[DFT (r2SCAN)] rock-salt KBr in Fm-3m, neutral K vacancy, 54-atom cell: calculated largest spacing between adjacent energy levels near the Fermi level = 5.086 eV, calculated HOMO-LUMO gap = 0.000 eV; vs experiment: undoped KBr (Fm-3m): band gap = 7.4 eV
[DFT-PBEsol] TaV2Ru in F-43m, neutral V vacancy (next to 4 Ru and 4 V), 32-atom cell, from the pure elements: E_form = 3.99 eV
[DFT (LDA)] güggenite (MgCu₂O₃), Sb_Mg defect, 1 of 8 replaced (remark: doubtful: it includes the strain energy of another functional's geometry): energy of substitution = 4.19 eV
[LDA+U] monoclinic AgZnInTe₃(010) in Cm, no. 8, 4.5 Å thin film (remark: doubtful: it includes the strain energy of another functional's geometry): E_surf = 0.33 J m-2
[r2SCAN+D3(BJ)] orthorhombic TaNb₂WS₈ in Pmm2, no. 25, Cl_S defect (next to 1 Nb and 2 Ta), 1 of 16 replaced: energy of substitution = -0.82 eV
[hybrid DFT (HSE06)] SrI2 in Pbca, (010) surface, 15.2 Å film: calculated energy gap = 4.59 eV
[DFT (r2SCAN)] trigonal Hf₈Ga₂C₃N₃ in P3̄m1, no. 164, neutral V_N defect (site 2 of 2), 48-atom host supercell: N(E) within ~0.4 eV of E_F = 0.288 states/eV per atom
[r2SCAN+D3(BJ)-ATM] orthorhombic ordered BaSe₀.₈Te₀.₂(100) in Immm, no. 71, 9.4 Å thin film: electron affinity (EA) = 1.96 eV
[DFT-PBEsol] rock-salt CdS in Fm-3m: cell volume per atom = 19.7 Å3/atom; vs experiment: CdS (F-43m): volume = 24.81 Å³/atom (diffraction)
[PET-OMAD-S (machine-learned potential)] orthorhombic Ta₆W₅Mo(010) in Immm, no. 71, 6.8 Å thin film: E_surf = 3.10 J m-2
[optB86b-vdW] orthorhombic SrPd₅Bi₂(001) in Immm, no. 71, 17.2 Å thin film: N(E) within ~0.2 eV of E_F = 0.663 states/eV per atom
[r2SCAN+rVV10] trigonal TlMnSbI₆(112̄0) in P312, no. 149, 7.5 Å thin film: net magnetization = 0.56 μB per atom
[DFT-PBEsol] monoclinic Al₆N₄AsP in Cm, no. 8: average electronic part of the relative permittivity = 7.294, mean long-wavelength refractive index = 2.701
[hybrid DFT (HSE06)] monoclinic CoPt₃Ni₂Al₆ in C2/m, no. 12, Cd_Al defect (next to 2 Co, 2 Ni and 4 Pt), 1 of 12 replaced (remark: not the ground state): N(E) within ~0.4 eV of E_F = 0.224 states/eV per atom, spin polarization around the Fermi energy = 3.85 %, total spin magnetic moment of the cell = 3.978 Bohr magnetons, highest spin magnetic moment among all atomic sites = 1.758 Bohr magnetons
[r2SCAN+D3(BJ)] monoclinic NbW₄S₁₀ in Cm, no. 8, 2D slab, 2 layers thick: N(E) within ~0.2 eV of E_F = 0.241 states/eV per atom
[DFT (r2SCAN)] monoclinic Cs₂Cd₂OSe₂ in C2/m, no. 12: cell volume per atom = 29.7 Å3/atom
[optB86b-vdW] B2 RuAl in Pm-3m, Cd substituting for Ru, 1 in 16 (remark: doubtful: it includes the strain energy of another functional's geometry): energy of substitution = 1.02 eV
[SCAN+rVV10] monoclinic Sr₃NiAg(110) in C2/m, no. 12, 12.0 Å thin film (remark: doubtful: it includes the strain energy of another functional's geometry): E_surf = 0.71 J m-2
[hybrid DFT (HSE06)] orthorhombic Fe₅Ni₆Ge(001) in Immm, no. 71, 15.7 Å thin film (remark: doubtful: the cells may be in different spin or electronic states, so their differences needn't come from the stated change): net magnetization = 1.56 μB per atom
[r2SCAN+D3(BJ)] epsilon-InSe in P-6m2, Bi substituting for Se (site 1 of 2), 1 in 16: energy of substitution = 2.27 eV
[optB86b-vdW] TaW₂S₄Se₂, 2D slab: N(E) within ~0.4 eV of E_F = 0.344 states/eV per atom
[DFT (r2SCAN)] monoclinic Cd₂ZnS₂Te(010) in Cm, no. 8, 4.1 Å thin film: VBM depth below vacuum = 6.03 eV
[r2SCAN+SOC] rhombohedral Ti₂InN(112̄0) in R3̄m, no. 166, 7.7 Å thin film: E_surf = 1.79 J m-2
[v2-sregTM] Mg2FeO4 in I41/amd: N(E) within ~0.4 eV of E_F = 0.391 states/eV per atom, spin polarization around the Fermi energy = 100 %, highest spin magnetic moment among all atomic sites = 3.287 Bohr magnetons